Computed values

Al₄CrRu₅ in P4/mmm was studied in SevenNet-l3i5 (machine-learned potential), where its shear modulus (Hill average) equals 68.96 GPa, its Young's modulus (Hill average) equals 186.6 GPa, its elastic constant C11 equals 305.1 GPa, its elastic constant C12 equals 153.6 GPa, its elastic constant C13 equals 165.3 GPa and its elastic constant C33 equals 325.0 GPa.
Within SevenNet-0 (machine-learned potential), CdOZnZr₄ in P-1 (remark: doubtful: it relaxed to a cell whose proportions differ from the given one's by over 8%) is found to have a shear modulus (Hill average) of 34.67 GPa, a Young's modulus (Hill average) of 89.82 GPa, a highest zone-centre vibration of the computed cell of 341.7 cm⁻¹, an energy of mixing from Zr4Zn2O and Zr4Cd2O in the C2/m structure of 15.43 meV/atom, a Poisson's ratio (Hill average) of 0.295 and a longitudinal speed of sound in a polycrystal of 4.140 km/s.
LiLuS2 in R-3m was studied in DFT (r2SCAN), where its shear modulus (Hill average) equals 35.28 GPa, its Young's modulus (Hill average) equals 86.98 GPa, its elastic constant C11 equals 131.0 GPa, its elastic constant C12 equals 31.98 GPa, its elastic constant C13 equals 22.14 GPa and its elastic constant C33 equals 85.98 GPa.
Ir₂Mg₂Si in P4/mbm was studied in MACE-MPA-0 (machine-learned potential), where its shear modulus (Hill average) equals 32.94 GPa, its Young's modulus (Hill average) equals 91.35 GPa, its elastic constant C11 equals 192.4 GPa, its elastic constant C12 equals 167.8 GPa, its elastic constant C13 equals 81.16 GPa and its elastic constant C33 equals 183.7 GPa.
Within MACE-MPA-0 (machine-learned potential), Hf₃Nb₃SiSn in R-3 is found to have a shear modulus (Hill average) of 68.09 GPa, a Young's modulus (Hill average) of 175.0 GPa, an elastic constant C11 of 218.0 GPa, an elastic constant C12 of 83.60 GPa, an elastic constant C13 of 99.31 GPa and an elastic constant C33 of 222.9 GPa.
Within PET-MAD-S 1.6 (machine-learned potential), BaIn₅Ir₂ in Immm is found to have a shear modulus (Hill average) of 30.28 GPa, a Young's modulus (Hill average) of 78.60 GPa, a Poisson's ratio (Hill average) of 0.298, a longitudinal speed of sound in a polycrystal of 3.355 km/s, a transverse speed of sound in a polycrystal of 1.800 km/s and an elastic Debye temperature of 206.5 K.
Within DFT-PBEsol, Pb₇Se₆Te in C2/m is found to have a shear modulus (Hill average) of 29.22 GPa, a Young's modulus (Hill average) of 73.84 GPa, a Poisson's ratio (Hill average) of 0.263, a longitudinal speed of sound in a polycrystal of 3.300 km/s and a transverse speed of sound in a polycrystal of 1.871 km/s.
Within PET-OMAD-S (machine-learned potential), VPd12 in Im-3 is found to have a shear modulus (Hill average) of 52.55 GPa, a Young's modulus (Hill average) of 143.4 GPa, an elastic constant C11 of 265.2 GPa, an elastic constant C12 of 130.7 GPa, an elastic constant C44 of 44.54 GPa and a Poisson's ratio (Hill average) of 0.364.
Co₄GeMn₄Sn₃Ti₄ in P-43m was studied in DFT-PBEsol, where its shear modulus (Hill average) equals 106.6 GPa, its Young's modulus (Hill average) equals 272.1 GPa, its highest zone-centre vibration of the computed cell equals 310.3 cm⁻¹, its energy of mixing from TiMnCoGe and TiMnCoSn in the F-43m structure equals 11.73 meV/atom, its Poisson's ratio (Hill average) equals 0.276 and its longitudinal speed of sound in a polycrystal equals 6.349 km/s.
Within PET-MAD-S 1.6 (machine-learned potential), Br₂CsF₂Rb in I4mm is found to have a shear modulus (Hill average) of 8.25 GPa, a Young's modulus (Hill average) of 21.90 GPa, an elastic constant C11 of 29.07 GPa, an elastic constant C12 of 13.90 GPa, an elastic constant C13 of 13.09 GPa and an elastic constant C33 of 60.04 GPa.
Ag₈Ca₃Ge₆Sc₂Sr in Fmm2 was studied in PET-MAD-S 1.6 (machine-learned potential), where its shear modulus (Hill average) equals 25.40 GPa, its Young's modulus (Hill average) equals 67.45 GPa, its highest zone-centre vibration of the computed cell equals 222.1 cm⁻¹, its energy of mixing from Ca2ScAg4Ge3 and Sr2ScAg4Ge3 in the P-4m2 structure equals 2.380 meV/atom, its Poisson's ratio (Hill average) equals 0.328 and its longitudinal speed of sound in a polycrystal equals 4.008 km/s.
rutile hafnium(IV) oxide in P4₂/mnm was studied in PBE0, where its shear modulus (Hill average) equals 109.9 GPa, its Young's modulus (Hill average) equals 283.8 GPa, its elastic constant C11 equals 284.8 GPa, its elastic constant C12 equals 197.6 GPa, its elastic constant C13 equals 153.6 GPa and its elastic constant C33 equals 494.1 GPa. Measurements on HfO2 (P21/c) find a shear modulus of 109.2 GPa (powder, sonic resonance at room temperature). Measurements on HfO2 (monoclinic, P21/c) find a Young's modulus of 240 GPa (298 K).
Fe₂PdPtSb₄Ti₄ in I-4 was studied in MACE-MPA-0 (machine-learned potential), where its shear modulus (Hill average) equals 49.63 GPa, its Young's modulus (Hill average) equals 134.1 GPa, its highest zone-centre vibration of the computed cell equals 246.7 cm⁻¹, its energy of mixing from Ti2FePtSb2 and Ti2FePdSb2 in the I-42d structure equals 0.470 meV/atom, its Poisson's ratio (Hill average) equals 0.351 and its longitudinal speed of sound in a polycrystal equals 5.081 km/s.
Ag₇Pd₂ in P-31m was studied in EAM (force field), where its shear modulus (Hill average) equals 34.82 GPa, its Young's modulus (Hill average) equals 94.49 GPa, its elastic constant C11 equals 170.4 GPa, its elastic constant C12 equals 87.55 GPa, its elastic constant C13 equals 73.87 GPa and its elastic constant C33 equals 178.2 GPa.
SnV₂W₃ in Cmmm was studied in PET-MAD-S 1.6 (machine-learned potential), where its shear modulus (Hill average) equals 75.91 GPa, its Young's modulus (Hill average) equals 203.8 GPa, its highest zone-centre vibration of the computed cell equals 283.5 cm⁻¹, its energy of mixing from V5Sn and W5Sn in the Cmmm structure equals 25.61 meV/atom, its Poisson's ratio (Hill average) equals 0.342 and its longitudinal speed of sound in a polycrystal equals 4.822 km/s.
RbS₂Sb in P-1 was studied in MACE-MPA-0 (machine-learned potential), where its shear modulus (Hill average) equals 5.56 GPa, its Young's modulus (Hill average) equals 14.66 GPa, its Poisson's ratio (Hill average) equals 0.319, its longitudinal speed of sound in a polycrystal equals 2.444 km/s, its transverse speed of sound in a polycrystal equals 1.260 km/s and its elastic Debye temperature equals 132.0 K.
AuRh₂Y₂ in P4/mbm was studied in MACE-MPA-0 (machine-learned potential), where its shear modulus (Hill average) equals 26.98 GPa, its Young's modulus (Hill average) equals 74.60 GPa, its elastic constant C11 equals 129.4 GPa, its elastic constant C12 equals 105.2 GPa, its elastic constant C13 equals 86.79 GPa and its elastic constant C33 equals 135.6 GPa.
Cd2Hg2STe3 in Cm was studied in PET-OMAD-S (machine-learned potential), where its shear modulus (Hill average) equals 13.31 GPa, its Young's modulus (Hill average) equals 36.21 GPa and its Poisson's ratio (Hill average) equals 0.361.
Within MACE-MPA-0 (machine-learned potential), AlBa₃InO₆ in Cmcm is found to have a shear modulus (Hill average) of 41.03 GPa, a Young's modulus (Hill average) of 107.5 GPa, a highest zone-centre vibration of the computed cell of 616.7 cm⁻¹, an energy of mixing from Ba3In2O6 and Ba3Al2O6 in the I4/mmm structure of -15.15 meV/atom, a Poisson's ratio (Hill average) of 0.310 and a longitudinal speed of sound in a polycrystal of 5.016 km/s.
cadmium monosulfide in P4₂/mnm was studied in DFT-PBEsol, where its shear modulus (Hill average) equals 10.76 GPa, its Young's modulus (Hill average) equals 30.34 GPa, its elastic constant C11 equals 58.77 GPa, its elastic constant C12 equals 51.88 GPa, its elastic constant C13 equals 50.35 GPa and its elastic constant C33 equals 98.04 GPa. Measurements on CdS (P63mc) find a Young's modulus of 45 GPa. Measurements on CdS (hexagonal, P63mc) find a shear modulus of 15 GPa (293 K, polycrystal average from single-crystal data).
Within SevenNet-l3i5 (machine-learned potential), Au₃V in P4/nmm (remark: doubtful: it relaxed to a cell whose proportions differ from the given one's by over 8%) is found to have a shear modulus (Hill average) of 17.55 GPa, a Young's modulus (Hill average) of 50.72 GPa, an elastic constant C11 of 170.5 GPa, an elastic constant C12 of 159.3 GPa, an elastic constant C13 of 144.7 GPa and an elastic constant C33 of 155.2 GPa.
AsGe₃P₂ in C2/m was studied in MACE-MPA-0+D3(BJ) (machine-learned potential), where its shear modulus (Hill average) equals 28.34 GPa, its Young's modulus (Hill average) equals 70.84 GPa and its Poisson's ratio (Hill average) equals 0.250.
Within PET-OMat-S (machine-learned potential), HfNbSn in I4/mmm is found to have a shear modulus (Hill average) of 32.64 GPa, a Young's modulus (Hill average) of 90.00 GPa, an elastic constant C11 of 137.9 GPa, an elastic constant C12 of 128.0 GPa, an elastic constant C13 of 85.58 GPa and an elastic constant C33 of 247.8 GPa.
Within SevenNet-l3i5 (machine-learned potential), FeTi₂V in P4/mmm is found to have a shear modulus (Hill average) of 39.82 GPa, a Young's modulus (Hill average) of 110.5 GPa, an elastic constant C11 of 251.7 GPa, an elastic constant C12 of 131.8 GPa, an elastic constant C13 of 128.6 GPa and an elastic constant C33 of 202.2 GPa.